Simulation summary

PdCo2CrN [P4/mmm], uniaxial strain ∥ [001]: +2.4%
functional: LDA
magnetic moment per atom: 0.96 μB per atom

C2Cl4N3P [Cmcm]
functional: rVV10
cell volume per atom: 19.0 Å^3/atom

V4Al5Ti3Zr4 [I4mm]
functional: TM
remark: doubtful: it includes the strain energy of another functional's geometry
ΔH_f: -0.19 eV/atom

GaMnGe [P4/nmm], (001) in-plane biaxial strain of +1.2%
functional: PBEsol
unit cell dimension a: 3.926 Å
cell length c: 5.714 Å
density: 7.439 g/cm^3
mean nearest-neighbour distance: 2.489 Å
shortest bond length from Ge to its first coordination sphere: 2.477 Å
longest Ge bond length in the first coordination shell: 2.778 Å
expt.: unstrained GaMnGe (P4/nmm): a = 3.966, c = 5.885 Å

UAgGa [P63/mmc]
functional: r2SCAN
magnetic moment per atom: 1.07 μB per atom

Zr3TeSeS4, freestanding sheet
functional: r2SCAN
valence band maximum below the vacuum level: 6.16 eV

InSiS3 [P-31m]
functional: SCAN
remark: doubtful: it includes the strain energy of another functional's geometry
ΔH_f: -0.74 eV/atom

Cd3Zn8 [C2/m]
functional: r2SCAN
remark: doubtful: it relaxed to a cell whose proportions differ from the given one's by over 8%; without LO-TO splitting
highest-frequency Γ mode without LO–TO splitting: 195 cm⁻¹

wolframite-type MoNiO4 [P2/c], magnetic configuration: parallel
functional: N12-SX
largest local magnetic moment (spin contribution): 1.661 μ_B
expt.: MoNiO4 (C2/m): ordered moment = 1.45 μB (for Ni, 1.5 K, neutron powder diffraction)

Al4InAs4Sb [R3m]
functional: HSE06
effective mass of electrons: 0.11 m₀

Hg2SiS4 [I-42m]
functional: vdW-DF2
C13: 36.55 GPa
C33: 51.64 GPa
C44: 20.24 GPa
Poisson's ratio (Voigt–Reuss–Hill average): 0.355
polycrystalline longitudinal elastic wave velocity v_l: 3.332 km/s
polycrystalline shear wave velocity: 1.579 km/s

FeNi3 [P6_3/mmc]
functional: r2SCAN
B_0: 214 GPa

Pb5SO8 [P21/c], -2% biaxial strain in the (001) plane
functional: PBEsol
lowest Γ-point phonon frequency excluding acoustic modes (imaginary reported as negative): 24.41 cm⁻¹

Al3GaInSb5 [R3m], R3m ordered phase, 29% dissimilar pairs
functional: HSE06
remark: doubtful: it includes the strain energy of another functional's geometry
total energy with respect to the R3m configuration with 14% unlike-atom pairs: -0.596 meV/atom

Al5CoRu5Nb [I-4m2], under an applied pressure of 3 GPa
functional: HSE06
cell volume per atom: 13.1 Å^3/atom

In3AlP3As [P3m1], -0.75% biaxial strain in the (0001) plane
functional: PET-MAD-S 1.6+D3(BJ) (machine-learned potential)
ΔE vs. the undeformed cell: 1.272 meV/atom
average in-plane normal stress (+ tensile, − compressive): -1.115 GPa